* Ba2FeReO6 in I4/mmm: r²SCAN+U volume 13.4 Å³ per atom
* Ca5P3F in P63/mcm: r2SCAN volume 21.2 Å³ per atom
* α-Sn₂P₂O₇: r2SCAN volume 15.5 Å³ per atom; vs experiment: Sn2P2O7 (P-1): volume = 15.01 Å³/atom (93 K, diffraction)
* Fe₃(SO₄)₂(OH)₅·2H₂O in P1: r²SCAN+U+rVV10 volume 9.0 Å³ per atom
* ZnMn(CO₃)₂ in R3̄: r²SCAN+U volume 9.8 Å³ per atom
* Li₅GaS₄ in P2₁/m: r2SCAN volume 16.8 Å³ per atom
* Ag₂HgGeTeS₃ in Cm: r²SCAN+rVV10 volume 24.4 Å³ per atom
* Rb₃FeS₃ in P2₁/c: r²SCAN+rVV10 volume 29.6 Å³ per atom
* Ag₂CdGeTe₂Se₂ in Fmm2: r²SCAN+rVV10 volume 28.7 Å³ per atom
* NdSF in P4/nmm: r2SCAN volume 18.0 Å³ per atom; vs experiment: volume = 17.76 Å³/atom (diffraction)
* Ba2GeTe2Se2 in P21/m: r²SCAN+rVV10 volume 33.8 Å³ per atom; vs experiment: volume = 33.13 Å³/atom (diffraction)
* CaNi(SO₄)₂ in C2/m: r²SCAN+U volume 12.1 Å³ per atom
* BiRhS in P2₁3: r2SCAN volume 19.7 Å³ per atom
* CuGeIrS₄ in Imma: r2SCAN volume 17.4 Å³ per atom
* Sr₂CuF₆ in Pba2: r2SCAN volume 15.0 Å³ per atom; vs experiment: Sr2CuF6 (Cmce): volume = 14.88 Å³/atom (diffraction)
* Sr(OH)2 in Pnma: r2SCAN volume 11.6 Å³ per atom